1. Ga5Sb4Bi (space group Cm): PBEsol theoretical density 5.938 g/cm^3, ⟨d_NN⟩ 2.652 Å, cell parameter a 7.539 Å, lattice parameter b 4.369 Å, c-axis length 17.91 Å, conventional unit cell angle β 98.02 deg
2. ZrGe3O8 (space group Immm): r²SCAN theoretical density 5.878 g/cm^3, ⟨d_NN⟩ 1.909 Å, cell parameter a 5.984 Å, lattice parameter b 6.337 Å, c-axis length 6.512 Å, average Ge-site bond length (6 nearest neighbors) 1.920 Å
3. In2HfNbSi2 (space group P-3m1): PBE theoretical density 8.271 g/cm^3, ⟨d_NN⟩ 2.761 Å, cell parameter a 4.792 Å, c-axis length 5.625 Å, average Nb-site bond length (14 nearest neighbors) 3.047 Å
4. Ru3Mo5 (space group C2/m): PBEsol theoretical density 11.09 g/cm^3, ⟨d_NN⟩ 2.589 Å, cell parameter a 10.02 Å, lattice parameter b 8.781 Å, c-axis length 2.700 Å, conventional unit cell angle β 99.31 deg
5. SrCaGe (space group Pnma): PBE theoretical density 3.576 g/cm^3, ⟨d_NN⟩ 3.138 Å, cell parameter a 8.151 Å, lattice parameter b 4.972 Å, c-axis length 9.182 Å, average Ge-site bond length (9 nearest neighbors) 3.315 Å; vs experiment: a = 8.124, b = 4.949, c = 9.184 Å (single crystal, single-crystal X-ray diffraction, on the paper's own axes)
6. Ba2SnPbO6 (space group P4/mmm): PBEsol theoretical density 7.739 g/cm^3, ⟨d_NN⟩ 2.255 Å, cell parameter a 5.957 Å, c-axis length 4.212 Å, average Sn-site bond length (6 nearest neighbors) 2.071 Å
7. AuInFe4Se8 (space group F-43m): PBEsol theoretical density 7.201 g/cm^3, ⟨d_NN⟩ 2.405 Å, cell parameter a 10.25 Å, average Fe-site bond length (6 nearest neighbors) 2.391 Å
8. Eu2CuO4 (space group I4/mmm): PBE theoretical density 7.723 g/cm^3, ⟨d_NN⟩ 2.163 Å, cell parameter a 3.922 Å, c-axis length 12.06 Å, average Eu-site bond length (4 nearest neighbors) 2.314 Å; vs experiment: a = 3.901, c = 11.903 Å (X-ray powder diffraction)
9. VWSi4 (space group C2/m): PBE theoretical density 7.241 g/cm^3, ⟨d_NN⟩ 2.577 Å, cell parameter a 8.459 Å, lattice parameter b 3.193 Å, c-axis length 6.360 Å, conventional unit cell angle β 112.1 deg
10. Ga3N2As (space group Imm2): PBEsol theoretical density 5.985 g/cm^3, ⟨d_NN⟩ 2.035 Å, cell parameter a 3.431 Å, lattice parameter b 10.38 Å, c-axis length 4.863 Å, average N-site bond length (4 nearest neighbors) 1.999 Å
11. Mo2SSe3 (space group P-6m2): PBE+D3(BJ) theoretical density 6.679 g/cm^3, ⟨d_NN⟩ 2.486 Å, cell parameter a 3.244 Å, c-axis length 25.15 Å
12. hcp Ta (space group P63/mmc): PBE theoretical density 16.03 g/cm^3, ⟨d_NN⟩ 2.906 Å, cell parameter a 2.906 Å, c-axis length 5.127 Å, minimum distance from Ta to any other atom 2.906 Å; vs experiment: Ta (Im-3m): density 16.6 g/cm³ (bulk)
13. In2Te5 (space group I4/m): PBEsol theoretical density 6.202 g/cm^3, ⟨d_NN⟩ 2.856 Å, cell parameter a 7.984 Å, c-axis length 7.290 Å, average In-site bond length (4 nearest neighbors) 2.829 Å
14. PtNi3TiSi (space group P3m1): PBEsol theoretical density 9.995 g/cm^3, ⟨d_NN⟩ 2.393 Å, cell parameter a 4.107 Å, c-axis length 10.17 Å, mean distance between the Ti site and its first-shell neighbors 2.541 Å
15. LiTiO2 (space group I41/amd): PBE theoretical density 4.098 g/cm^3, ⟨d_NN⟩ 2.035 Å, cell parameter a 4.069 Å, c-axis length 8.498 Å, average Ti-site bond length (6 nearest neighbors) 2.061 Å; vs experiment: LiTiO2 (Fm-3m): density 3.8 g/cm³ (powder, cubic, disordered Li and Ti)
16. GaCl (space group R-3m): PBE+D3(BJ) theoretical density 3.505 g/cm^3, ⟨d_NN⟩ 2.638 Å, cell parameter a 3.903 Å, c-axis length 22.66 Å, average Ga-site bond length (3 nearest neighbors) 2.638 Å
17. cubic perovskite PbTiO3: r²SCAN theoretical density 8.259 g/cm^3, ⟨d_NN⟩ 2.131 Å, cell parameter a 3.935 Å, average Pb-site bond length (12 nearest neighbors) 2.783 Å; vs experiment: a = 3.96 Å (cubic perovskite); PbTiO3 (P4mm): density 7.9 g/cm³ (single crystal)
18. BAlAs2 (space group P-3m1): r²SCAN theoretical density 5.099 g/cm^3, ⟨d_NN⟩ 2.423 Å, cell parameter a 3.429 Å, c-axis length 6.000 Å, average B-site bond length (6 nearest neighbors) 2.357 Å
19. Hg2ZnTe3 (space group C2): PBE+D3(BJ) theoretical density 8.153 g/cm^3, ⟨d_NN⟩ 2.697 Å, cell parameter a 7.442 Å, lattice parameter b 4.591 Å, c-axis length 10.14 Å, conventional unit cell angle β 92.62 deg
20. PbGe3Te4 (space group Cmmm): PBE theoretical density 6.645 g/cm^3, ⟨d_NN⟩ 3.026 Å, cell parameter a 8.733 Å, lattice parameter b 12.32 Å, c-axis length 4.345 Å, average Pb-site bond length (6 nearest neighbors) 3.191 Å
21. Pb2LaTaO6 (space group Pmm2): rVV10 theoretical density 7.784 g/cm^3, ⟨d_NN⟩ 2.112 Å, cell parameter a 4.025 Å, lattice parameter b 8.056 Å, c-axis length 5.462 Å, average La-site bond length (5 nearest neighbors) 2.341 Å
22. MnRu (space group Amm2): PBEsol theoretical density 10.83 g/cm^3, ⟨d_NN⟩ 2.525 Å, cell parameter a 4.051 Å, lattice parameter b 2.612 Å, c-axis length 4.522 Å, average Ru-site bond length (12 nearest neighbors) 2.568 Å
23. GeSnO4 (space group Cmmm): PBEsol theoretical density 6.546 g/cm^3, ⟨d_NN⟩ 1.929 Å, cell parameter a 6.451 Å, lattice parameter b 6.562 Å, c-axis length 3.060 Å, average Sn-site bond length (6 nearest neighbors) 2.050 Å
24. ScInSi2O7 (space group C2/c): PBEsol theoretical density 4.200 g/cm^3, ⟨d_NN⟩ 1.720 Å, cell parameter a 10.26 Å, lattice parameter b 8.581 Å, c-axis length 6.556 Å, conventional unit cell angle β 116.1 deg
25. Mn2Fe3Pt3 (space group Pmm2): PBEsol (remark: doubtful) theoretical density 14.17 g/cm^3, ⟨d_NN⟩ 2.520 Å, cell parameter a 2.635 Å, lattice parameter b 8.400 Å, c-axis length 4.569 Å, average Pt-site bond length (12 nearest neighbors) 2.635 Å
26. rocksalt BaTe, uniaxial strain ε = -2.4% along [001]: PBE theoretical density 5.031 g/cm^3, ⟨d_NN⟩ 3.459 Å, minimum first-shell distance around Ba 3.459 Å, distance from barium to the furthest atom in its first coordination sphere 3.555 Å, mean lateral strain ε_lat 0.296 %; vs experiment: unstrained BaTe (Fm-3m): density 5.13 g/cm³ (298 K)
27. Ta12Pt2AgAl (space group P2/m): PBE theoretical density 15.88 g/cm^3, ⟨d_NN⟩ 2.664 Å, cell parameter a 7.362 Å, lattice parameter b 5.197 Å, c-axis length 7.368 Å, conventional unit cell angle β 90.16 deg
28. GaSe (space group P63/mmc): PBE+D3(BJ) theoretical density 6.021 g/cm^3, ⟨d_NN⟩ 2.741 Å, cell parameter a 3.764 Å, c-axis length 6.686 Å, minimum distance from Ga to any other atom 2.741 Å; vs experiment: GaSe (hexagonal, P63/mmc): density 5.03 g/cm³
29. CuNi2Sn (space group Fm-3m): PBEsol theoretical density 9.703 g/cm^3, ⟨d_NN⟩ 2.554 Å, cell parameter a 5.898 Å, average Cu-site bond length (8 nearest neighbors) 2.554 Å; vs experiment: a = 5.934 Å (D0_3)
30. ZnGeN2 (space group P-6m2): PBE theoretical density 5.990 g/cm^3, ⟨d_NN⟩ 1.997 Å, cell parameter a 3.458 Å, c-axis length 4.444 Å, average Ge-site bond length (5 nearest neighbors) 2.087 Å
31. KBa6Sc (space group P-6m2): PBE theoretical density 3.344 g/cm^3, ⟨d_NN⟩ 4.226 Å, cell parameter a 8.606 Å, c-axis length 7.030 Å, average K-site bond length (12 nearest neighbors) 4.309 Å
32. WTaS4 (space group P-6m2): rev-vdW-DF2 theoretical density 7.319 g/cm^3, ⟨d_NN⟩ 2.445 Å, cell parameter a 3.245 Å, c-axis length 12.27 Å, average Ta-site bond length (6 nearest neighbors) 2.459 Å